Computed values

- hexagonal Sb2Te, ε_biax = +1% in the (0001) plane: r²SCAN+D3(BJ) volume 32 Å³ per atom
- SnV (P6/mmm, hexagonal): N12-SX DOS near E_F (about ±0.2 eV) 0.345 states/eV per atom
- rhombohedral barium metatitanate: vdW-DF2 volume 14 Å³ per atom [observed: volume = 12.83 Å³/atom (diffraction)]
- PtCoBaP2 (I-4m2, tetragonal), in the unit cell of BaCoNiP2: r²SCAN net spin moment 0.2 μB/atom
- Ta2Nb (I4/mmm): PET-MAD-S 1.6 (machine-learned potential) VRH shear modulus G 27.84 GPa, polycrystalline Young's modulus (Hill) 77.74 GPa, C11 152.6 GPa, C12 111.0 GPa, C13 112.0 GPa, C33 149.2 GPa
- InHBrI (R3m, rhombohedral): HSE12 (remark: doubtful: the result may owe much to the strain of another method's geometry) theoretical E_gap 0.0 eV
- stannite CZGeSe, ε_biax = -1% in the (001) plane: GGA-PBEsol (remark: without LO-TO splitting) highest phonon wavenumber at q = 0 (without LO–TO splitting) 264 1/cm
- NiZrSi (P63mc, hexagonal): PET-OMat-S (machine-learned potential) (remark: without LO-TO splitting) highest phonon wavenumber at q = 0 (without LO–TO splitting) 349 1/cm